At the HSE06 level, the (100) surface of PtAg3 (I4/mmm) (4.0 Å film) shows a theoretical band gap of 0.0 eV. According to PBEsol, Cs₂PbO₂ (No. 2) has a theoretical band gap of 1.8 eV. According to HSE06, the (112̄0) surface of GeSi₆C (No. 160) (9.2 Å thick film) (remark: doubtful) has a theoretical band gap of 0.3 eV. According to HSE06, the (112̄0) surface of LiYbPb (No. 187) (4.8 Å thick film) has a theoretical band gap of 0.0 eV. According to rev-vdW-DF2, BN (Fmm2) has a theoretical band gap of 3.4 eV. Experimentally, BN (adamantine) has a band gap of 6.5 eV (300 K). According to HSEsol, germanium diiodide (No. 186) has a theoretical band gap of 2.5 eV. As measured, GeI2 (P-3m1) has a band gap of 2.59 eV (optical measurement). According to HSE06, Mn4Co8Al2SnSi (C2/m) has a theoretical band gap of 0.0 eV. According to HSE06, Na₂MgSnSe₄ (No. 82) has a theoretical band gap of 2.7 eV. At the HSE06 level, a two-dimensional structure of CoAlCl₆ (No. 5) (3 ML) shows a theoretical band gap of 3.5 eV. According to HSE06, CuAg5Sn2Sb2 (Pm) has a theoretical band gap of 0.0 eV. According to HSE06, ordered Mg₀.₂₅Zn₀.₇₅HfN₂ (No. 5) has a theoretical band gap of 3.3 eV. At the HISS+SOC level, BaZn₂Si₂ (No. 139) shows a theoretical band gap of 0.0 eV.